Task: estimate the DFT (PBE) result for the (11-20) ZnCdSrAs2 surface (P3m1) (slab thickness = 6.5 Å).
Answer: theoretical min. direct gap 0.424 eV

Task: estimate the MS2 result for TiGe2O6 (C2).
Answer: theoretical min. direct gap 4.427 eV

Task: estimate the DFT-LDA result for a 2D sheet of Sc2Ge2Se5 (P-3m1) (1L nanosheet).
Answer: theoretical min. direct gap 0.904 eV

Measurements on AgI (wurtzite, P63mc) find a band gap of 2.8 eV (300 K).
Q: What does PBE+D4 give for silver(I) iodide-IV?
A: The theoretical min. direct gap is 1.245 eV.

As measured, ScN (Fm-3m) has a smallest direct gap of 2.1 eV (rock-salt).
Task: estimate the HSE06 hybrid DFT result for B1 scandium mononitride.
Answer: theoretical min. direct gap 2.029 eV

Task: estimate the optB88-vdW result for a 2D sheet of ordered SnS1.75Se0.25 (Pm) (2 layers thick).
Answer: theoretical min. direct gap 1.231 eV

When GaTe (P63/mmc) is measured, the smallest direct gap is 1.45 eV (film, optical transmission).
Task: estimate the HSE06 hybrid DFT result for a 2D sheet of epsilon-gallium(II) telluride (1L nanosheet).
Answer: theoretical min. direct gap 2.620 eV

Task: estimate the DFT-LDA result for a 2D sheet of BiSbTe3 (R3m) (3 layers thick).
Answer: theoretical min. direct gap 0.318 eV

In the lab, CdZn4S5 (alloy, F-43m) shows a band gap of 3.25 eV (film, 190 nm, optical absorption).
Task: estimate the DFT (PBE) result for CdZn4S5 (R3m).
Answer: theoretical min. direct gap 1.858 eV

Q: What does DFT-LDA give for a 2D sheet of Hg3B2O6 (R-3c) (2 layers thick)?
A: The theoretical min. direct gap is 2.976 eV.

Task: estimate the HSE06@PBE result for a (110) film of AlAs (about 14 Å thick, with Sb for the outermost As).
Answer: theoretical min. direct gap 1.565 eV

Q: What does HSE06@PBE give for the (010) lanthanum yttrium oxide surface (P2_1/m) (slab thickness = 3.7 Å)?
A: The theoretical min. direct gap is 4.838 eV.

Experiment gives ZrO2 (tetragonal, P42/nmc) a smallest direct gap of 5.87 eV (film, nanostructure, 5 nm layers in Al2O3 nanolaminate, Al2O3 absorption subtracted, optical transmission and reflection).
Q: What does r2SCAN meta-GGA give for tetragonal zirconium oxide?
A: The theoretical min. direct gap is 4.697 eV.

Q: What does HSE06@PBE give for the (11-20) surface of KYF4 (R-3m) (7.9 Å film)?
A: The theoretical min. direct gap is 8.500 eV.

Measurements on bulk AlP (zincblende, F-43m) find a smallest direct gap of 3.63 eV (at zone centre, extrapolated to 0 K).
Task: estimate the HSE06 hybrid DFT result for the (110) surface of zinc-blende AlP (F-43m) (3.9 Å film).
Answer: theoretical min. direct gap 3.251 eV

Task: estimate the DFT-LDA result for a 2D sheet of ordered Mg0.5Zn0.5Cl2 (C2/m) (1L nanosheet).
Answer: theoretical min. direct gap 5.030 eV